Calculated properties

GeMoO2 [P2/c] by r2SCAN+U -> formation energy from the elements -1.35 eV/atom
SnSrLi2S4 [I-42m] by r2SCAN+U ΔSCF, scaled to measurement -> estimated E_abs (Ce³⁺, lowest 4f→5d) 3.31 eV
Sn2RuLa5 [Pbam] by r2SCAN+rVV10 -> formation energy from the elements -0.71 eV/atom
GaZrGe [I41/amd] by r2SCAN -> G-modulus 70 GPa, modulus of elasticity in tension 173 GPa
Li2AlBO4 [I-4], (100) surface by r2SCAN -> surface energy per unit area 1.14 J m⁻²
V2Mg3O8 [Cmce] by G0W0@r2SCAN -> calculated Eg,dir − Eg (G0W0, no excitonic effects) 0.00 eV
AlTi2Sb3 [P-4m2] by r2SCAN -> mass density 6.64 g/cm3, E_hull (compound itself excluded from the hull) 57 meV/atom, E_coh 3.84 eV/atom, D(EF) 0.43 per eV per atom
SnRuCe [C2/m] by r2SCAN -> V/N 22.9 Å^3/atom
Li2BaTe2 [P-3m1] by PBEsol ΔSCF, scaled to measurement -> estimated E_abs (Ce³⁺, lowest 4f→5d) 3.13 eV
CdPtSr [Pnma] by r2SCAN+rVV10 -> V/N 23.8 Å^3/atom [observed: volume 24.41 Å³/atom (298 K, diffraction)]
ZnNd3O(011) [Cmcm] by r2SCAN+rVV10 -> surface energy per unit area 1.19 J m⁻²
Ta3ZrLaO11 [C2] by r2SCAN+rVV10 -> formation energy from the elements -3.43 eV/atom
InSn2Bi [I-42d] by r2SCAN+rVV10 -> G-modulus 16 GPa, modulus of elasticity in tension 43 GPa
perovskite SnCaO3(010) by r2SCAN -> surface energy per unit area 1.49 J m⁻²
Ga4Gd [Imma] by r2SCAN -> formation energy from the elements -0.43 eV/atom
Ni2CdTeO6 [R3] by r2SCAN+U -> compression modulus 163 GPa